When Zr8ZnCdGa2 [P422] is calculated with HSEsol, the density of states within about 0.4 eV of the Fermi level is 0.707 states/eV per atom and the highest zone-centre vibration of the computed cell is 288.7 cm⁻¹.
We ran HSE06 on Sn₂Si₂CGe₃ [Pmm2] and found that its theoretical band gap is 0.00 eV.
We ran PBEsol on AuAsO4 [C2/c] (remark: doubtful: it relaxed to a cell whose proportions differ from the given one's by over 8%) and found that its volume is 15.7 Å³ per atom.
We ran PBEsol on La4CuAu2Ge [Pmm2] and found that its volume is 25.9 Å³ per atom.
When Li2GeN2 [I4/mmm] is calculated with AM05 (remark: without LO-TO splitting), the top optical phonon is 924 cm⁻¹.
We ran LMBJ on double perovskite Sr₂AlTaO₆ [Fm-3m] and found that its theoretical smallest direct gap is 5.073 eV.
We ran PBEsol on Na₂AgPoF [P4/mmm] and found that its density of states within about 0.4 eV of the Fermi level is 0.104 states/eV per atom.
When Y₃Fe₂In [P4/mmm] is calculated with r2SCAN (remark: doubtful: it relaxed to a cell whose proportions differ from the given one's by over 8%; without LO-TO splitting), the top optical phonon is 188 cm⁻¹.
We ran r2SCAN on Ge3Si3C2 [Cm] and found that its energy of formation is 0.25 eV per atom.
When CdHgTe₂ [P-4m2] (4 + 4 superlattice) is calculated with PET-MAD-S 1.6 (machine-learned potential), the volume is 35.4 Å³ per atom.
When YCuTl5 [P4/mmm] is calculated with LDA, the volume is 23.7 Å³ per atom.
We ran HSE06 on TaTi₃CN₃ [P4mm] and found that its volume is 9.8 Å³ per atom.
When AlInPSb [Cm] is calculated with HISS, the theoretical band gap is 1.60 eV.
When NbRh₂Zn [I4/mmm] is calculated with HSE06, the energy of formation is -0.72 eV per atom.
We ran r2SCAN on RhSbSe [P2₁3] and found that its energy of formation is -0.64 eV per atom.
We ran HSEsol on LaIrSiO [P4/nmm] (remark: doubtful) and found that its theoretical band gap is 0.25 eV.
When VSn [I4/mmm] is calculated with PBEsol, the volume is 18.6 Å³ per atom.
We ran PBEsol on IrB₄ [R-3m] and found that its elastic constant C33 is 775.9 GPa, its elastic constant C44 is 147.2 GPa, its Drude plasma energy (mean over directions) is 4.461 eV, its Drude plasma energy (in the basal plane) is 4.362 eV, its Drude plasma energy (along c) is 4.653 eV and its resistivity times mean free path, ρλ (mean over directions) is 11.88 10⁻¹⁶ Ω m².
When ScN [P-6m2] is calculated with vdW-DF2, the volume is 12.4 Å³ per atom. Experiment gives ScN (Fm-3m) a volume of 10.94 Å³/atom (diffraction).
When Cs4Au2PSb [Amm2] is calculated with PBEsol (remark: without LO-TO splitting), the top optical phonon is 307 cm⁻¹.
We ran HSE06+D3(BJ) on Bi3SbSe6 [R3m] (remark: without LO-TO splitting) and found that its top optical phonon is 208 cm⁻¹.
When Ga3Al2AsSb4 [R3m] (-2.4% uniaxial strain along [0001]) is calculated with r2SCAN, the mean transverse strain is 0.516 %.
We ran PBEsol on Rh₃In₂S₂ [R-3m] and found that its resistivity from phonons at 300 K (in the basal plane) is 64.82 μΩ cm, its resistivity from phonons at 300 K (along c) is 54.00 μΩ cm, its electron-phonon coupling constant λ is 0.458 and its electrons' mean free path at 300 K is 3.554 nm.
When Sr₅SeS₃Te [Cm] is calculated with PBEsol, the volume is 29.1 Å³ per atom.